thiospinel CuTi2S4 (Fd-3m): theory against experiment

Band gap: calculated: DFT (PBEsol) 0.00 eV; GFN1-xTB (tight binding) 0.00 eV; AM05 0.00 eV; r2SCAN+rVV10 0.00 eV; DFT (PBE) 0.00 eV; HSE06 hybrid DFT 0.00 eV; r2SCAN meta-GGA 0.00 eV; HSEsol 0.00 eV; DFT-LDA 0.00 eV | expt.: 0 eV (a metal, no gap)
Volume: calculated: AM05 17.36 Å³/atom; GFN1-xTB (tight binding) 17.86 Å³/atom; DFT (PBEsol) 17.27 Å³/atom; r2SCAN+rVV10 17.57 Å³/atom; DFT-LDA 16.74 Å³/atom; DFT (PBE) 17.96 Å³/atom; MACE-MPA-0 (machine-learned potential) 18.07 Å³/atom; PET-OMat-S (machine-learned potential) 17.93 Å³/atom; r2SCAN meta-GGA 17.76 Å³/atom | expt.: 17.89 Å³/atom (293 K, diffraction)
Lattice constant a: calculated: DFT (PBE) 10.02 Å; r2SCAN meta-GGA 9.979 Å | expt.: 9.99 Å (spinel); 10.006 Å (293 K, diffraction); 9.999 Å (cubic spinel, powder XRD); 9.994 Å (spinel)